According to PET-MAD-S 1.6 (machine-learned potential), LaTi2Rh2 (space group Fmmm, #69) has a volume per atom of 20 A^3/atom.

According to HSE06 hybrid DFT, Na2LiCe3S6 (space group C2/m, #12) has a volume per atom of 24 A^3/atom.

At the HISS level, InTeS (space group Cmcm, #63) shows a volume per atom of 26 A^3/atom.

According to optB88-vdW, Sc2SeI4 (space group I4/mmm, #139) has a volume per atom of 31 A^3/atom.

At the DFT (PBEsol) level, MnFe2Ni (space group R-3m, #166) (remark: doubtful) shows a volume per atom of 10 A^3/atom.

According to HSE06 hybrid DFT, Sc3As2S (space group Immm, #71) (at 5 GPa) has a volume per atom of 19 A^3/atom.

At the HSE06 hybrid DFT level, ZrSiCSn (space group P3m1, #156) shows a volume per atom of 19 A^3/atom.

According to DFT (PBEsol), CsYZnSe3 (space group Cmcm, #63) has a volume per atom of 29 A^3/atom. In the lab, it shows a volume of 29.82 Å³/atom (153 K, diffraction).

At the r2SCAN+D3(BJ) level, wurtzite BP (space group P63mc) shows a volume per atom of 12 A^3/atom. Experimentally, BP (F-43m) has a volume of 11.68 Å³/atom (diffraction).

At the r2SCAN+D3(BJ) level, YScAl4 (space group F-43m) shows a volume per atom of 19 A^3/atom.

According to MACE-MPA-0 (machine-learned potential), CsNa2As (space group R3m, #160) has a volume per atom of 37 A^3/atom.

According to r2SCAN+SOC, LaRhAs (space group I41md) has a volume per atom of 22 A^3/atom. Measurements on it find a volume of 21.84 Å³/atom (diffraction).